DFT results

Compound, Space group, System, experiment, Theory, Result
YIrSn, Pnma, -, -, HSE06, average DOS within approximately ±0.4 eV of the Fermi level 0.415 states/eV per atom
Ti3NbRu3Co, Amm2, "Mn substituting for Co, 1 in 4", -, N12, average DOS within approximately ±0.4 eV of the Fermi level 0.650 states/eV per atom; spin polarization P close to the Fermi level 11.50 %; M_tot per cell 3.816 μB; largest local spin magnetic moment μ_spin 1.121 μB
monoclinic HfO8Ta2Ti, Cm, "N_O (site 4 of 8), 1 in 24", -, HSE06, average DOS within approximately ±0.4 eV of the Fermi level 0.068 states/eV per atom
Ba2Au3Ga4Ge, C222, "Si substituting for Ga (site 2 of 3), 1 in 12", -, rev-vdW-DF2, average DOS within approximately ±0.4 eV of the Fermi level 0.468 states/eV per atom
UFe4Al8, C2/m, -, "UFe4Al8 (I4/mmm): ordered moment 1.08 μB (for Fe, the antiferromagnetic component of a canted Fe moment, at 4.2 K, by neutron diffraction, on a single crystal)", LDA, average DOS within approximately ±0.4 eV of the Fermi level 1.056 states/eV per atom; spin polarization P close to the Fermi level 21.84 %; largest local spin magnetic moment μ_spin 1.191 μB
Nb5W4, I4/mmm, "Zr substituting for Nb (8-fold site), 1 in 15", -, AM05, average DOS within approximately ±0.4 eV of the Fermi level 0.855 states/eV per atom
rock-salt neptunium mononitride, -, -, "ordered moment 1.4 μB (polycrystal, for Np)", BEEF-vdW, average DOS within approximately ±0.4 eV of the Fermi level 1.923 states/eV per atom; spin polarization P close to the Fermi level 69.37 %; largest local spin magnetic moment μ_spin 3.192 μB
D03 AlCu3, -, "Sc_Al, 1 in 8", -, MS-PBEl, average DOS within approximately ±0.4 eV of the Fermi level 0.288 states/eV per atom
monoclinic C4OZr5, C2/m, -, -, r²SCAN, average DOS within approximately ±0.4 eV of the Fermi level 0.285 states/eV per atom
monoclinic AgAuPdSn4, P2/m, -, -, MS-PBEl, average DOS within approximately ±0.4 eV of the Fermi level 0.372 states/eV per atom
MnCo2Al, Fm-3m, "Pt substituting for Co, 1 in 16", -, HSE06, average DOS within approximately ±0.4 eV of the Fermi level 0.428 states/eV per atom; spin polarization P close to the Fermi level -26.65 %; M_tot per cell 42.49 μB; largest local spin magnetic moment μ_spin 3.528 μB
δ-tungsten monocarbide, -, -, -, vdW-DF-cx, average DOS within approximately ±0.4 eV of the Fermi level 0.166 states/eV per atom
cubic Hf2Pd, Fd-3m, "Va_Pd⁰, 24-atom cell", -, optB86b-vdW, average DOS within approximately ±0.4 eV of the Fermi level 1.153 states/eV per atom
rhombohedral Ir3Sc2Sn2, R3m, "Sc_Sn⁰ (7-fold site), 28-atom cell", -, HSE12s, average DOS within approximately ±0.4 eV of the Fermi level 0.327 states/eV per atom
trigonal S6Sn2Ti, P-31m, -, -, rev-vdW-DF2, average DOS within approximately ±0.4 eV of the Fermi level 0.275 states/eV per atom; maximum zone-centre vibrational frequency of the computational cell 323.8 cm^-1
monoclinic C6Nb3V2W, Pm, "Va_Nb⁰ (site 3 of 3), 24-atom cell", -, OFR2, average DOS within approximately ±0.4 eV of the Fermi level 0.389 states/eV per atom